First-principles data

crystal & symmetry & system & observed & functional & remark & result \\
\hline
klockmannite CuSe & - & - & volume 19.31 Å³/atom (diffraction) & r2SCAN meta-GGA & - & volume 19.9 Å³/atom \\
Hf$_{4}$C$_{3}$ & C2/m & - & - & r2SCAN meta-GGA & - & magnetic moment 0.00 μB/atom \\
Sc2Ir5BeB2 & P4/mbm & (210) surface & - & r2SCAN meta-GGA & - & surface energy 2.60 J/m2 \\
ReLa$_{2}$O$_{5}$ & I4/m & - & - & HSE06 hybrid DFT & - & complexity factor of the electrons in HSE06 2.3; electron mass in HSE06, in the lightest direction 0.83 mₑ; electron mass in HSE06, in the heaviest direction 3.53 mₑ; least vertical distance from the electrons' band to the next, near its edge, in HSE06 0.17 eV; assured complexity factor of the electrons in HSE06 2.3; assured density-of-states mass of the electrons in HSE06 2.61 mₑ \\
Hf3Sn2 & P4/mbm & (211) surface & - & r2SCAN meta-GGA & - & surface energy 1.34 J/m2 \\
CaK$_{2}$Br$_{4}$ & Pbam & - & - & r2SCAN+rVV10 & - & density 3.09 g/cm³; energy above competing phases 3 meV/atom; cohesive energy 3.56 eV/atom \\
Mg$_{4}$BaGe$_{2}$ & Cmmm & - & - & DFT (PBEsol) & - & bulk modulus 45 GPa \\
Fe$_{2}$Cs$_{3}$F$_{9}$ & P6$_{3}$/mmc & - & - & r2SCAN+U & the magnetic order is undecided & magnetic moment 0.00 μB/atom \\
cubic perovskite SrSiO$_{3}$ & - & Mo-on-Si substitution & - & r2SCAN, against HSE06's band edges & - & defect's donor level, below the conduction-band bottom 2.13 eV; defect's acceptor level, above the valence-band top 3.24 eV; defect's deepest level, from the nearer band edge 2.13 eV \\
V$_{3}$Tm$_{2}$Ge$_{4}$ & Pnma & (010) surface plane & - & r2SCAN meta-GGA & - & adsorption energy of whole NH3 in r2SCAN -1.21 eV \\
HfCdO$_{3}$ & R-3 & - & - & r2SCAN meta-GGA & - & electronic permittivity by r2SCAN 4.29 \\
Ca3Al2O6 & P1 & - & Ca3Al2O6 (Pm-3m): volume 13.43 Å³/atom (diffraction) & r2SCAN meta-GGA & - & volume 15.0 Å³/atom \\
Ni$_{2}$Li$_{3}$SbO$_{6}$ & C2/m & elements: metals & - & r2SCAN+U & - & energy of the cheapest swap of two unlike atoms 0.43 eV \\
Bi$_{4}$As$_{2}$S$_{3}$ & P-3m1 & against: CdTe & - & G₀W₀@r2SCAN & - & calculated band gap by G0W0 0.88 eV \\
InBa$_{3}$O & Pm-3m & - & - & r2SCAN meta-GGA & - & volume 33.5 Å³/atom \\
Ba3In2O5F2 & I4/mmm & - & - & HSE06 with spin-orbit coupling where it matters, at 300 K & - & density-of-states mass of the electrons in HSE06 0.40 mₑ \\
LaGa6 & P4/nbm & (101) surface & - & r2SCAN meta-GGA & - & surface energy 0.85 J/m2 \\
VZn$_{7}$Hg$_{8}$O$_{16}$ & C2/m & - & - & r2SCANh & - & calculated band gap 1.09 eV \\
La$_{2}$O$_{2}$Te & I4/mmm & neutral vacancy on the La sublattice & - & r2SCAN meta-GGA & - & change of the net moment by a vacancy 3 μB \\
Ir$_{2}$Y$_{2}$Si & C2/c & interstitial C & - & r2SCAN meta-GGA & - & binding energy of one added C atom -0.94 eV; volume that one added C atom takes up 7.2 Å³; change of the cell's net moment with one C atom added 0.00 μB \\
Nb$_{3}$ZrC$_{4}$ & R-3m & - & - & r2SCAN meta-GGA & - & calculated band gap 0.00 eV \\
Nb5Si3B & P63/mcm & - & - & r2SCAN meta-GGA & - & density 6.99 g/cm³; energy above competing phases -6 meV/atom; cohesive energy 6.57 eV/atom; states at Fermi level 0.46 per eV per atom \\
Ca2AlO3Cl & P4/nmm & - & - & r2SCAN+U, scaled to measurement & - & energy of Mn²⁺'s emission from r2SCAN+U 1.74 eV \\
La$_{2}$BaO$_{4}$ & Fd-3m & - & - & a learned potential, on slabs that it relaxed and DFT didn't & - & mean surface energy of the equilibrium shape, from slabs that a learned potential relaxed and DFT didn't 1.01 J/m²; share of the equilibrium shape on its main form of face, from slabs that a learned potential relaxed and DFT didn't 79 %; flatness of the equilibrium shape, from slabs that a learned potential relaxed and DFT didn't 1; elongation of the equilibrium shape, from slabs that a learned potential relaxed and DFT didn't 1; sphericity of the equilibrium shape, from slabs that a learned potential relaxed and DFT didn't 0.96 \\
Rb16K7CrRh8Cl48 & P1 & - & - & HSEsol & - & density 2.78 g/cm³; energy above competing phases 23 meV/atom \\
Y2SiSe & I41/amd & - & - & r2SCAN+rVV10 & - & formation energy -1.54 eV/atom \\
AlZnNi$_{3}$Ca & P-6m2 & - & - & DFT-LDA & - & bulk modulus 128 GPa \\
Ta4Nb4Ru & I4/mmm & - & - & r2SCAN+rVV10, for its lowest face & - & surface energy 2.79 J/m²; work function 4.82 eV \\
Sn$_{8}$Cd$_{3}$Be$_{4}$CuP$_{16}$ & I-4 & - & - & r2SCAN meta-GGA & - & magnetic moment 0.00 μB/atom \\
Li3V5O10 & P-1 & - & - & r2SCAN+U & - & magnetic moment 0.00 μB/atom \\
Hf$_{2}$ScSb & I-4 & (101) surface plane & - & r2SCAN meta-GGA & - & surface energy 1.55 J/m2 \\
Nb$_{4}$NiSr$_{23}$O$_{32}$ & P1 & - & - & r2SCAN meta-GGA & - & formation energy -2.91 eV/atom \\